Simulation summary

crystal, symmetry, system, method, calculated min. direct gap [eV], experiment
KLaTi2O6, P4/mmm, started as Amm2, hybrid DFT (HSE06), 3.587, -
Au3CsSe2, "P-3m1, No. 164", in the RbAu3Se2 lattice, GW (G0W0 from LDA), 2.857, -
baddeleyite-type HfO2, -, +1.6% [010] uniaxial strain, DFT (r2SCAN), 4.621, "unstrained HfO2 (monoclinic, P21/c): smallest direct gap = 5.61 eV (powder, 300 K, diffuse reflectance)"
ordered InAs0.5P0.5, "P-4m2, No. 115", under biaxial strain of -1.2% in the (001) plane, HSEsol+SOC, 0.735, -